[SevenNet-l3i5 (machine-learned potential)] In2AsSb in #156: atomic volume = 33.0 Å³ per atom
[MACE-MPA-0 (machine-learned potential)] intermetallic Gd2CoGa4Al4 in #123: G_H = 58.62 GPa, E_Hill = 141.4 GPa, elastic constant C11 = 158.4 GPa, elastic constant C12 = 32.64 GPa, elastic constant C13 = 47.48 GPa, elastic constant C33 = 149.1 GPa
[SCAN] Al2NP in #187: directionally averaged hole effective mass (harmonic mean) = 1.190 m₀
[DFT (PBEsol)] MoWS3Se, 2D slab (remark: doubtful): electron affinity = 4.10 eV
[MACE-MPA-0 (machine-learned potential)] Ba2ZrNbO6 in P4/mmm (remark: without LO-TO splitting): highest-frequency Γ mode without LO–TO splitting = 586 cm^-1
[GFN1-xTB (tight binding)] BN, sheet, +2% biaxial strain in its plane: lowest zone-center optical phonon frequency (negative if imaginary) = 710.0 cm^-1
[PET-OMat-S (machine-learned potential)] GdPtHgAg in F-43m (remark: without LO-TO splitting): highest-frequency Γ mode without LO–TO splitting = 119 cm^-1
[HSE06@PBE] Mo2SSe3 in #164: calculated smallest direct gap = 1.953 eV
[DFT (PBE)] fluorite-type platinum dialuminide: D_calc = 7.843 g cm⁻³, mean nearest-neighbour distance = 2.578 angstrom, lattice parameter a = 5.953 angstrom, average nearest-neighbor distance at the 8-coordinate Pt site = 2.578 angstrom; vs experimental value: density = 7.963 g/cm³ (X-ray), a = 5.91 Å (diffraction)
[rev-vdW-DF2] Al2B4N5P in #156, at 6 GPa: atomic volume = 10.1 Å³ per atom
[PET-OMat-S (machine-learned potential)] intermetallic Pt5InAl in #123: G_H = 51.24 GPa, E_Hill = 140.0 GPa, elastic constant C11 = 222.6 GPa, elastic constant C12 = 152.1 GPa, elastic constant C13 = 152.2 GPa, elastic constant C33 = 215.0 GPa
[DFT (PBEsol)] Ag5SbS4 in #36: ΔH_f = -0.10 eV atom⁻¹
[HSE06@PBE] tantalum niobium oxide (Ta3NbO10) in #6: calculated VBM–CBM gap = 3.74 eV
[rev-vdW-DF2] MgZnO2 in R-3m, -0.8% uniaxial strain along [1-100]: calculated smallest direct gap = 2.646 eV; vs experimental value: MgZnO2 (alloy, P63mc): band gap = 4.5 eV (film)
[TPSS] SnGeS4 in Cmmm: calculated VBM–CBM gap = 0.00 eV
[rev-vdW-DF2] MnTiO2Br2 in Pmm2, -1% biaxial strain in the (001) plane: atomic volume = 18.4 Å³ per atom